{"compound": "BIr4Yb", "space_group": "P6/mmm", "method": "r²SCAN", "density [g cm⁻³]": 17.23, "energy above the lowest-energy combination of other phases [meV/atom]": 96, "cohesive energy of the solid [eV per atom]": 6.55, "N(E_F) [per eV per atom]": 1.28}
{"compound": "CuDySb2", "space_group": "P4/nmm", "method": "r²SCAN", "density [g cm⁻³]": 8.59, "energy above the lowest-energy combination of other phases [meV/atom]": 0, "N(E_F) [per eV per atom]": 0.30}
{"compound": "HfAuGa", "space_group": "P-6m2", "method": "PBE", "E_f [eV per atom]": -0.5}
{"compound": "Bi2O3", "space_group": "Pnma", "expt.": "Bi2O3 (β, tetragonal, P-421c): band gap 2.58 eV", "method": "HSE06", "computed smallest direct gap [eV]": 2.85}
{"compound": "Cl4KTl3", "space_group": "Im-3m", "method": "r²SCAN+rVV10", "density [g cm⁻³]": 6.10, "energy above the lowest-energy combination of other phases [meV/atom]": 9, "cohesive energy of the solid [eV per atom]": 3.13}
{"compound": "Be2B2O5", "space_group": "C2/c", "method": "HSE06", "computed smallest direct gap [eV]": 8.46}
{"compound": "CuF3", "space_group": "R-3c", "system": "double counting: following, kelvin: 600", "method": "PBEsol+DMFT at 600 K, paramagnetic", "paramagnetic DMFT band gap [eV]": 3.9, "largest screened local moment along one axis from paramagnetic DMFT [μ_B]": 1.8, "largest single-axis instantaneous local moment from dynamical mean-field theory [μ_B]": 1.82}
{"compound": "AsCo2P5", "space_group": "C2/m", "method": "r²SCAN", "E_f [eV per atom]": -0.4}
{"compound": "LaMo2Re2Si2", "space_group": "Cmmm", "method": "r²SCAN", "E_f [eV per atom]": -0.4}
{"compound": "CsSrBi", "space_group": "P4/nmm", "method": "HSE06", "computed smallest direct gap [eV]": 1.46}
{"compound": "Cd3Pd4Tb", "space_group": "P4/mmm", "method": "r²SCAN", "atomic volume [Å³ per atom]": 18}
{"compound": "Yb2InBr5", "space_group": "I4/mcm", "method": "r²SCAN+rVV10", "net spin moment [μ_B/atom]": 0.0}
{"compound": "K4Ra2SnAs4", "space_group": "Cmc21", "method": "r²SCAN+rVV10", "density [g cm⁻³]": 4.32, "cohesive energy of the solid [eV per atom]": 2.88}
{"compound": "F4MnRb", "space_group": "P21/c", "method": "r²SCAN", "density [g cm⁻³]": 3.90, "energy above the lowest-energy combination of other phases [meV/atom]": -16, "cohesive energy of the solid [eV per atom]": 4.25}
{"compound": "O6P2Zn", "space_group": "P21", "expt.": "O6P2Zn (C2/c): volume 11.31 Å³/atom (diffraction)", "method": "r²SCAN", "atomic volume [Å³ per atom]": 16}
{"compound": "AuNa5Sb2", "space_group": "R-3m", "method": "r²SCAN", "atomic volume [Å³ per atom]": 27}
{"compound": "Al4Nb", "space_group": "Cmcm", "method": "r²SCAN", "computed bandgap energy [eV]": 0.0}
{"compound": "AlHO2", "space_group": "R3m", "system": "non-spin-polarized", "expt.": "AlHO2 (diaspore, Pnma): density 3.4 g/cm³ (specific gravity)", "method": "PBE", "density [g cm⁻³]": 3.07, "cohesive energy of the solid [eV per atom]": 5.26}
{"compound": "SbTa3", "space_group": "Pm-3n", "method": "r²SCAN", "density [g cm⁻³]": 15.08, "cohesive energy of the solid [eV per atom]": 6.77, "N(E_F) [per eV per atom]": 0.30}
{"compound": "Ba7Ir6O19", "space_group": "C2/m", "method": "r²SCAN", "net spin moment [μ_B/atom]": 0.0}
{"compound": "Ce2GaRh3", "space_group": "R-3m", "method": "r²SCAN", "site magnetic moment (max.) [μ_B]": 0.66, "magnetization [T]": 0.15, "abs(P(E_F)) [%]": 40}
{"compound": "Ba2Sr(PO4)2", "space_group": "R-3m", "method": "r²SCAN+rVV10", "net spin moment [μ_B/atom]": 0.0}
{"compound": "MnO4Tl2", "space_group": "Fd-3m", "method": "r²SCAN+U", "E_f [eV per atom]": -1.2}
{"compound": "NiPtSr", "space_group": "Imma", "method": "r²SCAN", "computed bandgap energy [eV]": 0.0}
{"compound": "CsSrSb", "space_group": "P4/nmm", "method": "PBE", "energy above the lowest-energy combination of other phases [meV/atom]": -73}
{"compound": "AuNi4Pt", "space_group": "P4/mmm", "method": "r²SCAN", "atomic volume [Å³ per atom]": 13}
{"compound": "B4LaNi3Ru", "space_group": "P-1", "method": "PBE", "density [g cm⁻³]": 7.31, "energy above the lowest-energy combination of other phases [meV/atom]": 54, "cohesive energy of the solid [eV per atom]": 6.00, "N(E_F) [per eV per atom]": 0.49}
{"compound": "AgCl3Cs", "space_group": "Pm-3m", "method": "r²SCAN+rVV10", "net spin moment [μ_B/atom]": 0.0}
{"compound": "I2Mo2Se", "space_group": "P1", "method": "r²SCAN", "net spin moment [μ_B/atom]": 0.0}
{"compound": "CaCu3O12Pt4", "space_group": "Im-3", "method": "PBE", "site magnetic moment (max.) [μ_B]": 0.51, "magnetization [T]": 0.16, "E(lowest non-FM order) − E(FM) [meV per magnetic atom]": 1}
{"compound": "Cl12Mn7", "space_group": "P-3m1", "method": "r²SCAN+U+rVV10", "density [g cm⁻³]": 3.12, "energy above the lowest-energy combination of other phases [meV/atom]": 47}
{"compound": "F2LiLuO", "space_group": "P21/m", "method": "r²SCAN", "computed bandgap energy [eV]": 5.2}